Simulation summary

Formula; Space group; Case; Method; Calculated energy band gap [eV]; measured
Pd2PtLa2; Immm; (001)-oriented surface, 4.0 Å slab; HSE12s+SOC; 0.00; -
molybdenum disilicide; Pnma; (001)-oriented surface, 8.4 Å slab; HISS; 0.00; -
Zr4TiZn; P4/mmm; -; HSE06; 0.00; -
cubic strontium nickel molybdate; -; -; HSE06; 2.87; Sr2NiMoO6 (I4/m): band gap 2.1 eV (nanostructure, optical absorption)
B2NP; P-4m2; (100)-oriented surface, 4.3 Å slab; HSE06; 0.00; -
Al12Re; Im-3; -; HSE06; 0.00; -
Cs2LiAlH6; Fm-3m; -; HSE06; 3.11; -
scandium digermanide; Cmcm; (100)-oriented surface, 7.7 Å slab; r2SCAN; 0.00; bulk ScGe2 (Cmcm): band gap 0 eV (a metal, no gap)
LaNiGa3; I-4m2; (100) surface, 8.4 Å film; PBEsol; 0.00; -
Sn3S4Se2; C2/m; -; HSE06@PBE; 1.55; -
Ru3Nb2Ti; P4/mmm; (101)-oriented surface, 11.6 Å slab; r2SCAN; 0.00; -
Rh4Sc; I4/m; (110)-oriented surface, 12.9 Å slab; PBEsol; 0.00; -